The (110) surface of gallium(III) phosphide (slab thickness = 9.7 Å) was studied in PBE, where its electron affinity (EA) equals 4.29 eV. As measured, the (110) surface of GaP (F-43m) has an electron affinity of 3.74 eV ((110) face, photoemission ionisation energy less the band gap).
Within PET-OMAD-S+D3(BJ) (machine-learned potential), neutral Ga on the Sb site (Ga_Sb) in gallium antimonide (space group P3m1, No. 156) (antimony-rich, 36 atoms/cell) is found to have a formation enthalpy of 1.33 eV.
The (0001) surface of corundum-type In2O3 (space group R-3c) (4.9 Å film) was studied in HSE06@PBE, where its calculated Eg^dir equals 2.688 eV. When bulk In2O3 (cubic, Ia-3) is measured, the band gap is 2.8 eV.
Within MACE-MPA-0 (machine-learned potential), wurtzite magnesium telluride (space group P6_3mc, No. 186) is found to have a cell volume per atom of 34.5 Å^3/atom. In experiments on it, the volume is 33.00 Å³/atom (diffraction).
The (100) surface of CrCTe (space group Pmn21) (5.1 Å film) was studied in PBE, where its vacuum work function equals 4.49 eV.
Cu2AlGaS4 (space group I-4, No. 82) was studied in LDA, where its cell volume per atom equals 17.7 Å^3/atom.
Within SevenNet-0 (machine-learned potential), Ba4Zr2SnPbO12 (space group I4/mmm) is found to have a Hill-averaged shear modulus GH of 77.31 GPa, a Young's modulus E in the Hill approximation of 194.1 GPa, a highest Γ-point phonon frequency of the simulation cell of 740.9 cm⁻¹ and a ΔE_mix vs. P4/mmm Ba2ZrSnO6 and P4/mmm Ba2ZrPbO6 of 2.413 meV/atom.
Within PBE, a neutral missing Sn atom (V_Sn) in SnSi7 (space group P-43m, No. 215) (periodic cell with 32 atoms) (remark: doubtful: the moment doesn't fit the electron count, so bands are partly filled on this k-mesh) is found to have a net spin magnetisation per cell of 0.665 Bohr magnetons and a maximum site-projected spin moment of 0.040 Bohr magnetons.